Within HSE06, Al2Cu2GaNiSc2Zr (space group #38) is found to have a cell volume per atom of 16.3 A^3/atom.
Cd3Mg2S3Te2 (space group #160) was studied in HSE06, where its cell volume per atom equals 28.3 A^3/atom.
Within MACE-MPA-0 (machine-learned potential), V2AlFe5 (space group C222) is found to have a cell volume per atom of 11.8 A^3/atom.
CsIO4 (space group #141) was studied in r2SCAN, where its cell volume per atom equals 22.0 A^3/atom. In experiments on CsIO4 (Pnma), the volume is 21.20 Å³/atom (diffraction).
La4Ni6Pt2SiGe7 (space group I-42m) was studied in PBEsol, where its cell volume per atom equals 17.0 A^3/atom.
Within r2SCAN, Pt2Se2Y7 (space group #44) is found to have a cell volume per atom of 25.6 A^3/atom.
Within r2SCAN, CoLa2NiO5 (space group #2) is found to have a cell volume per atom of 12.7 A^3/atom.
Within r2SCAN, K3P (space group #194) is found to have a cell volume per atom of 34.5 A^3/atom.
Within EAM (force field), Ag4MgNiPd3 (space group #44) is found to have a cell volume per atom of 16.2 A^3/atom.
Within PBEsol, Mo3Si4 (space group I4/mmm) is found to have a cell volume per atom of 13.6 A^3/atom.
Within SevenNet-l3i5+D3(BJ) (machine-learned potential), chalcopyrite AgAlS2 (space group I-42d) is found to have a cell volume per atom of 20.9 A^3/atom. Measurements on it find a volume of 20.80 Å³/atom (diffraction).
Within PBEsol, In4La3Mg2 (space group #12) is found to have a cell volume per atom of 27.4 A^3/atom.
Cu2MoPd5 (space group #69) was studied in r2SCAN, where its cell volume per atom equals 14.1 A^3/atom.
Within r2SCAN+D3(BJ), GaIn3S2Se2 (space group #8) is found to have a cell volume per atom of 24.7 A^3/atom.
Within PBEsol, Ta4Nb5 (space group P-3m1) is found to have a cell volume per atom of 17.6 A^3/atom.
NiTi (space group P21/m) was studied in PET-OMat-S (machine-learned potential), where its cell volume per atom equals 13.7 A^3/atom. In the lab, it shows a volume of 13.70 Å³/atom (diffraction).